crystal	space group	system	method	mean atomic volume [Å³ per atom]	observed
Ga3AlAs4	P-4m2	+2% biaxial strain in the (001) plane	DFT (PBE)	24.2	-
LaBO3	Pnma	at 3 GPa	LDA+U	11.5	LaBO3 (Pnma) at ambient pressure: volume 12.52 Å³/atom (diffraction)
TaNbO5	P21/m	at 8 GPa	PET-OMAD-S (machine-learned potential)	13.3	-
NaLiAsPN4	I-4	+0.75% uniaxial strain along [001]	DFT (PBEsol)	11.0	-
LiLa4CuO8	Cmmm	+0.8% uniaxial strain along [100]	PET-MAD-S 1.6 (machine-learned potential)	12.9	unstrained LiLa4CuO8 (Cmmm): volume 12.96 Å³/atom (diffraction)
NiCu4Al2	R3m	+2.25% biaxial strain in the (0001) plane	EAM (force field)	13.5	-
Pb2SnTiO6	Pmm2	-	SevenNet-l3i5 (machine-learned potential)	13.8	-
In2GaAlN4	P1	P1 order with 67% unlike pairs	PET-OMat-S+D3(BJ) (machine-learned potential)	13.3	-
ZrTaN2	P-6m2	-	DFT-LDA	10.9	-
Ag2CuSn3	P63/mmc	-	DFT (PBEsol)	21.0	-
LaPd2Ge2	I4/mmm	-	r2SCAN meta-GGA	19.5	-
B33 ZrNi	Cmcm	-1.6% biaxial strain in the (001) plane	PET-OMAD-S (machine-learned potential)	15.9	unstrained ZrNi (Cmcm): volume 16.65 Å³/atom (diffraction)
In3GaAs4	R3m	+2.4% uniaxial strain along [0001]	DFT (PBE)	28.6	-
CaMgAsI	Pmm2	+1% biaxial strain in the (001) plane	AM05	36.7	-
SnSi2C3	P3m1	-	PET-OMAD-S (machine-learned potential)	12.5	-
CuAu-I ordered InGaAs2	P-4m2	-	PET-OMat-S+D3(BJ) (machine-learned potential)	25.7	-